Calculated properties

According to HSE06 fit to orders, MnNH·NH3 in P21/c (transition: Néel) has a MFA antiferromagnetic ordering temperature T_N by total-energy mapping with the HSE06 hybrid functional of 2694 K, a paramagnetic Curie temperature θp by energy-mapping analysis with HSE06 of -3778 K, a magnon band width W_mag (HSE06 fit to spin configurations) of 277 meV and a magnon velocity from HSE06 energy mapping of 77.2 km s⁻¹.

At the HSE06 fit to orders level, V3O4 in I41md (transition: Néel) shows a MFA antiferromagnetic ordering temperature T_N by total-energy mapping with the HSE06 hybrid functional of 765 K, a paramagnetic Curie temperature θp by energy-mapping analysis with HSE06 of -153 K, a magnon band width W_mag (HSE06 fit to spin configurations) of 221 meV and a magnon velocity from HSE06 energy mapping of 9.4 km s⁻¹.

When MnO (fcc, Fm-3m) is measured, the Curie-Weiss temperature is -610 K. According to HSE06 fit to orders, MnO (manganese monoxide) in Pca21 (transition: Néel) has a MFA antiferromagnetic ordering temperature T_N by total-energy mapping with the HSE06 hybrid functional of 405 K, a paramagnetic Curie temperature θp by energy-mapping analysis with HSE06 of -968 K, a magnon band width W_mag (HSE06 fit to spin configurations) of 62 meV and a magnon velocity from HSE06 energy mapping of 15.9 km s⁻¹.

According to HSE06 fit to orders, Sr3Cu2Tc3O10 in P1 (transition: Néel) has a MFA antiferromagnetic ordering temperature T_N by total-energy mapping with the HSE06 hybrid functional of 1342 K, a paramagnetic Curie temperature θp by energy-mapping analysis with HSE06 of -1278 K, a magnon band width W_mag (HSE06 fit to spin configurations) of 253 meV and a magnon velocity from HSE06 energy mapping of 79.6 km s⁻¹.

According to HSE06 fit to orders, CuFe2O2F4 in P42/mnm (transition: Néel) has a MFA antiferromagnetic ordering temperature T_N by total-energy mapping with the HSE06 hybrid functional of 307 K, a paramagnetic Curie temperature θp by energy-mapping analysis with HSE06 of -213 K, a magnon band width W_mag (HSE06 fit to spin configurations) of 155 meV and a magnon velocity from HSE06 energy mapping of 9.1 km s⁻¹.

At the HSE06 fit to orders level, La2Re3O9 in P-3c1 (transition: Néel) shows a MFA antiferromagnetic ordering temperature T_N by total-energy mapping with the HSE06 hybrid functional of 1761 K, a paramagnetic Curie temperature θp by energy-mapping analysis with HSE06 of -2005 K, a magnon band width W_mag (HSE06 fit to spin configurations) of 335 meV and a magnon velocity from HSE06 energy mapping of 74.1 km s⁻¹.

At the HSE06 fit to orders level, Li2AgF6 in P42/mnm (transition: Néel) shows a MFA antiferromagnetic ordering temperature T_N by total-energy mapping with the HSE06 hybrid functional of 36 K, a paramagnetic Curie temperature θp by energy-mapping analysis with HSE06 of -35 K and a magnon band width W_mag (HSE06 fit to spin configurations) of 19 meV.

According to HSE06 fit to orders, BaFe2O3 in I41/amd (transition: Néel) has a MFA antiferromagnetic ordering temperature T_N by total-energy mapping with the HSE06 hybrid functional of 275 K, a paramagnetic Curie temperature θp by energy-mapping analysis with HSE06 of -189 K, a magnon band width W_mag (HSE06 fit to spin configurations) of 46 meV and a magnon velocity from HSE06 energy mapping of 12.2 km s⁻¹.

In the lab, VTe (phase not stated) shows a Curie-Weiss temperature of 0 K. According to HSE06 fit to orders, NiAs-type vanadium monotelluride (transition: Néel) has a MFA antiferromagnetic ordering temperature T_N by total-energy mapping with the HSE06 hybrid functional of 965 K, a paramagnetic Curie temperature θp by energy-mapping analysis with HSE06 of -788 K, a magnon band width W_mag (HSE06 fit to spin configurations) of 171 meV and a magnon velocity from HSE06 energy mapping of 63.5 km s⁻¹.

At the HSE06 fit to orders level, Ni2V2O7 in C2/c (transition: Néel) shows a MFA antiferromagnetic ordering temperature T_N by total-energy mapping with the HSE06 hybrid functional of 30 K, a paramagnetic Curie temperature θp by energy-mapping analysis with HSE06 of 2 K, a magnon band width W_mag (HSE06 fit to spin configurations) of 12 meV and a magnon velocity from HSE06 energy mapping of 2.2 km s⁻¹.

At the HSE06 fit to orders level, Mn4Al2B4O12Te in I-42m (transition: Néel) shows a MFA antiferromagnetic ordering temperature T_N by total-energy mapping with the HSE06 hybrid functional of 40 K, a paramagnetic Curie temperature θp by energy-mapping analysis with HSE06 of -94 K, a magnon band width W_mag (HSE06 fit to spin configurations) of 5 meV and a magnon velocity from HSE06 energy mapping of 2.0 km s⁻¹.

At the HSE06 fit to orders level, perovskite CaTcO3 (transition: Néel) shows a MFA antiferromagnetic ordering temperature T_N by total-energy mapping with the HSE06 hybrid functional of 748 K, a paramagnetic Curie temperature θp by energy-mapping analysis with HSE06 of -911 K, a magnon band width W_mag (HSE06 fit to spin configurations) of 129 meV and a magnon velocity from HSE06 energy mapping of 42.8 km s⁻¹.

According to HSE06 fit to orders, TlFeTe2 in Fdd2 (transition: Néel) has a MFA antiferromagnetic ordering temperature T_N by total-energy mapping with the HSE06 hybrid functional of 1690 K, a paramagnetic Curie temperature θp by energy-mapping analysis with HSE06 of -862 K, a magnon band width W_mag (HSE06 fit to spin configurations) of 308 meV and a magnon velocity from HSE06 energy mapping of 91.8 km s⁻¹.

At the HSE06 fit to orders level, BaCoRuO5 in P42/mmc (transition: Néel) shows a MFA antiferromagnetic ordering temperature T_N by total-energy mapping with the HSE06 hybrid functional of 1035 K, a paramagnetic Curie temperature θp by energy-mapping analysis with HSE06 of -882 K, a magnon band width W_mag (HSE06 fit to spin configurations) of 194 meV and a magnon velocity from HSE06 energy mapping of 40.1 km s⁻¹.

According to HSE06 fit to orders, Fe2OF4 in P21/c (transition: Néel) has a MFA antiferromagnetic ordering temperature T_N by total-energy mapping with the HSE06 hybrid functional of 574 K, a paramagnetic Curie temperature θp by energy-mapping analysis with HSE06 of -668 K, a magnon band width W_mag (HSE06 fit to spin configurations) of 73 meV and a magnon velocity from HSE06 energy mapping of 12.5 km s⁻¹.

Measurements on NiO (Fm-3m) find a Curie-Weiss temperature of -1310 K and a highest magnon energy of 117 meV (roughly, at 78 K, by inelastic neutron scattering, on a crystal with four domains). According to HSE06 fit to orders, NiO in P63/mmc (transition: Néel) has a MFA antiferromagnetic ordering temperature T_N by total-energy mapping with the HSE06 hybrid functional of 416 K, a paramagnetic Curie temperature θp by energy-mapping analysis with HSE06 of -349 K, a magnon band width W_mag (HSE06 fit to spin configurations) of 123 meV and a magnon velocity from HSE06 energy mapping of 36.6 km s⁻¹.